First-principles data

| compound | symmetry | case | method | result | observed |
|---|---|---|---|---|---|
| Al₃GaN₄ | P3m1 | uniaxial [0001] strain of +1.6% | WC | energy difference ΔE with respect to the unstrained lattice 2.874 meV atom⁻¹; uniaxial stress (tension positive) 5.353 GPa | - |
| VWS₂Se₂ | P3m1 | (0001) plane strained biaxially by +3%, remaining dimensions unchanged | PBE+D3(BJ) | average nearest-neighbor distance ⟨dNN⟩ 2.443 angstrom; minimum first-shell coordination distance d_min of Se 2.513 angstrom; longest Se bond length in the first coordination shell 2.552 angstrom | - |
| hcp La | P63/mmc | - | optB88-vdW | atomic volume 36.6 A^3/atom | La (Fm-3m): volume = 37.13 Å³/atom (diffraction) |
| PtHfSSe₃ | - | sheet | DFT (PBE) | average nearest-neighbor distance ⟨dNN⟩ 2.527 angstrom; thickness t measured between outermost atomic centres 3.491 angstrom; lattice parameter a 3.708 angstrom; lattice parameter b 12.22 angstrom; ⟨d⟩ from the Pt site to its 6 NNs 2.535 angstrom | - |